Simulation summary

Within PET-OMat-S (machine-learned potential), wurtzite InAs is found to have a shear modulus (Hill average) of 24.87 GPa, a Young's modulus (Hill average) of 63.52 GPa, an elastic constant C11 of 82.45 GPa, an elastic constant C12 of 35.11 GPa, an elastic constant C13 of 23.40 GPa and an elastic constant C33 of 98.26 GPa. Experimentally, InAs (F-43m) has a shear modulus of 28 GPa and a Young's modulus of 74 GPa. SrPbTi2O6 in P4mm (P4mm order with 33% unlike pairs) was studied in PBE (remark: doubtful: it includes the strain energy of another functional's geometry), where its energy relative to the I4mm order equals 4.813 meV/atom. Within PBEsol, Cd2BaP2 in P-3m1 (-0.5% biaxial strain in the (11-20) plane) is found to have a computed smallest direct gap of 0.612 eV. In experiments on unstrained Cd2BaP2 (P-3m1), the band gap is 1.51 eV (extrapolated with Varshni's formula, for 0 K, by photoluminescence). Cu3Co3FeW in P-4m2 was studied in LDA, where its magnetic moment equals 0.5 μB/atom. Within PBE, TlNi2Li in P63/mmc (remark: doubtful: it includes the strain energy of another functional's geometry) is found to have a formation energy of 0.2 eV/atom. Within PET-MAD-S 1.6 (machine-learned potential), AlGa2Sb3 in P3m1 (+2% biaxial strain in the (10-10) plane) (remark: without LO-TO splitting) is found to have a highest zone-center phonon of 316 cm-1. Mo3ReS8 in P-6m2 (-3% biaxial strain in the (0001) plane) was studied in PBE+D3(BJ), where its lattice constant a equals 3.054 Å, its lattice constant c equals 24.46 Å, its density equals 6.141 g/cm³, its mean distance to the nearest neighbour equals 2.387 Å, its shortest distance from Re to its first shell of neighbours equals 2.404 Å and its longest distance from Re to its first shell of neighbours equals 2.404 Å. Within PBEsol, SnSi4C5 in Imm2 (+1% biaxial strain in the (001) plane, other dimensions held) is found to have a mean distance to the nearest neighbour of 1.918 Å, a shortest distance from Sn to its first shell of neighbours of 2.119 Å and a longest distance from Sn to its first shell of neighbours of 2.166 Å. Within PBEsol, hexagonal close-packed La (+1.2% uniaxial strain along [11-20]) (remark: doubtful: the k-mesh, or the interpolation on it, may be too coarse) is found to have a mean distance to the nearest neighbour of 3.638 Å, a shortest distance from La to its first shell of neighbours of 3.638 Å and a longest distance from La to its first shell of neighbours of 3.702 Å. Within PBE, AlCuO2 in R3m (at 1.5 GPa) is found to have a lattice constant a of 3.124 Å, a density of 4.462 g/cm³, a mean distance to the nearest neighbour of 1.839 Å and a mean distance from the Al site to its 4 nearest neighbours of 1.837 Å. When AlCuO2 (rhombohedral, R-3m) at ambient pressure is measured, the density is 5.104 g/cm³ (X-ray). Within PET-OMAD-S (machine-learned potential), kesterite SnCu2MgS4 is found to have a formation energy of -0.6 eV/atom. Within r2SCAN, Ni2PtTiSi4 in Pm (at 15 GPa) (remark: doubtful: the average over energy may be far from the value at the Fermi level itself, and can even change the other way) is found to have a density of states within about 0.2 eV of the Fermi level of 0.474 states/eV per atom.